First-principles data

LDA gives GaB3N2As2 (Pmm2, no. 25) (at 8 GPa) (remark: doubtful: the gap is so narrow that the bands may be crossed or inverted) a calculated minimum vertical band gap of 0.673 eV. PBEsol gives aluminum nitride (Fm-3m, no. 225) a calculated minimum vertical band gap of 5.663 eV. Experiment gives AlN (F-43m) a smallest direct gap of 5.93 eV (film, spectroscopic ellipsometry). PBE+D3(BJ) predicts that GaSBr (Pmmn, no. 59) has a calculated minimum vertical band gap of 1.472 eV. HSE06@PBE gives MgZn3Te4 (I-42m) a calculated minimum vertical band gap of 2.340 eV. In experiments on MgZn3Te4 (alloy, F-43m), the band gap is 2.4 eV (UV-vis-NIR transmittance). HSE03 gives Rb2Cs2PBr (R-3m, no. 166) (remark: doubtful: the step to a band edge, which was taken from another method's bands, may not hold here) a calculated minimum vertical band gap of 0.540 eV. HSE06@PBE predicts that Ge2SSe (P2_1/m, no. 11) (-0.75% uniaxial strain along [010]) has a calculated minimum vertical band gap of 1.588 eV. In experiments on unstrained Ge2SSe (alloy, Pnma), the smallest direct gap is 1.38 eV (polarised absorption and photoreflectance). LDA+U gives TiO2 (P3221) (on the lattice of GeO2) a calculated minimum vertical band gap of 3.508 eV. In experiments on unstrained TiO2 (anatase, I41/amd), the smallest direct gap is 3.5 eV. optB86b-vdW gives sodium niobium oxide (R3c, no. 161) a calculated minimum vertical band gap of 2.851 eV. As measured, NaNbO3 (Pbcm) has a smallest direct gap of 4.45 eV (295 K, spectroscopic ellipsometry). PBEsol predicts that vysotskite (PdS) (P42/m) (remark: doubtful: the gap is so narrow that the bands may be crossed or inverted) has a calculated minimum vertical band gap of 0.183 eV. In the lab, PdS (P42/m) shows a band gap of 1.6 eV (approximate, n-type). WC predicts that PTO (P4mm, no. 99) has a calculated minimum vertical band gap of 1.872 eV. HSE06 gives the cesium rhenium selenide CsReSe4 (I4_1/amd, no. 141) a calculated minimum vertical band gap of 1.182 eV. PBE predicts that CdHgBeTe3 (P3m1) (-0.75% uniaxial strain along [1-100]) has a calculated minimum vertical band gap of 0.426 eV. PBE0@PBE predicts that smithsonite (ZnCO3) (R-3c) has a calculated minimum vertical band gap of 7.372 eV. PBEsol0 predicts that the gallium aluminum nitride GaAlN2 (P3m1, no. 156) has a calculated minimum vertical band gap of 4.536 eV. HSE06 predicts that HgCd2S2Se (P3m1) has a calculated minimum vertical band gap of 0.853 eV. PBE+D3(BJ) gives 2H-tin(IV) sulfide a calculated minimum vertical band gap of 1.739 eV. Experiment gives SnS2 (P-3m1) a smallest direct gap of 2.88 eV (CdI2 type (C6), direct transition, optical absorption). r2SCAN predicts that ZrSn2GeSi2N8 (Pm, no. 6) (-1.5% uniaxial strain along [001]) has a calculated minimum vertical band gap of 1.790 eV. HSE06@PBE gives Ba4Se3O (Pm-3m, no. 221) a calculated minimum vertical band gap of 2.689 eV. PBE+SOC gives an atomically thin sheet of indium monoselenide a calculated minimum vertical band gap of 1.761 eV. HSEsol gives Al4P2AsSb (Pm, no. 6) a calculated minimum vertical band gap of 1.285 eV. PBEsol0 predicts that the scandium indium oxide ScInO3 (R32, no. 155) (-4.5% biaxial strain in the (0001) plane, other dimensions held) has a calculated minimum vertical band gap of 5.963 eV. HSE06@PBE predicts that rock salt potassium chloride (Fm-3m, no. 225) has a calculated minimum vertical band gap of 6.548 eV. As measured, it has a band gap of 8.5 eV. HSE06+D3(BJ) predicts that the lithium sodium fluoride Li4NaF5 (I4/mmm, no. 139) (+1.12% shear strain between [001] and [100]) has a calculated minimum vertical band gap of 10.24 eV. PBE0@PBE predicts that the potassium lanthanum telluride KLaTe2 (R-3m, no. 166) (-1% uniaxial strain along [1-100]) has a calculated minimum vertical band gap of 3.460 eV.